DFT results

At the PET-OMat-S (machine-learned potential) level, CuZr in Pm-3m (+1.5% biaxial strain in the (111) plane) (remark: without LO-TO splitting) shows an ω_max(Γ) of 164 1/cm.

At the PBE0 level, Cd4S2SeTe in P3m1 shows a theoretical direct band gap of 1.310 eV.

According to PBEsol, ZrGeO4 in I41/a (+1.2% biaxial strain in the (110) plane) has an average volume per atom of 10.5 Å³/atom. Experiment gives unstrained ZrGeO4 (I41/a) a volume of 10.41 Å³/atom (diffraction).

At the PET-OMat-S (machine-learned potential) level, Ge3Si3N8 in R-3m (uniaxial strain ∥ [1-100]: +3.6%) shows an average volume per atom of 9.5 Å³/atom.